First-principles data

Within DFT-PBEsol, the (010) surface of B27 TiSi (9.1 Å thin film) is found to have a computed band gap of 0.0 eV. In the lab, bulk TiSi (Pnma) shows a band gap of 0 eV (metallic, no gap). ordered Ge₀.₇₅Si₀.₂₅ in R3̄m was studied in DFT (LDA), where its computed band gap equals 0.2 eV. Within DFT-r2SCAN, the (110) surface of CoCuAl in F4̄3m (7.7 Å thin film) is found to have a computed band gap of 0.0 eV. Al₃In₃Ga₂P₂As₆ in Pm was studied in RPBE+D3, where its computed band gap equals 0.9 eV. LaYO₂I₂ in Imma was studied in vdW-DF-cx, where its computed band gap equals 3.5 eV. SrSi2 in I41/amd was studied in PBE+D3(BJ), where its computed band gap equals 0.0 eV. Measurements on SrSi2 (P4332) find a band gap of 0.04 eV (polycrystal, electrical transport). Ge₃CSi₁₂ in Pm was studied in GFN1-xTB (tight binding), where its computed band gap equals 0.0 eV. cubic CdF₂ was studied in DFT (LDA), where its computed band gap equals 2.8 eV. Experiment gives CdF2 (Fm-3m) a band gap of 8.0 eV (cubic fluorite).